First-principles data

Al2Cu in #15 / EAM (force field) / atomic volume 15.3 A^3/atom [experiment: Al2Cu (I4/mcm): volume 14.96 Å³/atom (diffraction)]
B2AsN in #115 / r2SCAN / a 2.988 Å / c lattice constant 4.274 Å / density 4.809 g/cc / average nearest-neighbour interatomic distance 1.782 Å / d_min(B–first shell) 1.718 Å / maximum distance from B to its first-shell neighbors 1.718 Å
Sc2ZrN3 in Immm / MACE-MPA-0 (machine-learned potential) / ΔEf -1.94 eV atom⁻¹
Ti2CoAl3 in P4/mmm / HSE06 / calculated energy gap 0.00 eV
Rb2Mg2H4ClF in #139 / PBEsol / atomic volume 15.8 A^3/atom
TaAgCu2 in #225 / PBEsol / lowest zone-centre optic mode frequency (negative when imaginary) 144.4 cm^-1 / λ 0.399 / average distance an electron travels between collisions at 300 K 6.256 nm
Nb3B4 in #71, biaxially strained by -2.4% in the (100) plane, cell otherwise fixed / PBEsol / density of states N(E) averaged over approximately EF ± 0.2 eV 0.270 states/eV per atom / energy relative to the unstrained structure 28.04 meV atom⁻¹ / half-trace of the in-plane stress tensor (compression negative) -19.30 GPa
VSbO5 in #15 / HSE06 (remark: without LO-TO splitting) / top zone-centre optical mode 989 cm^-1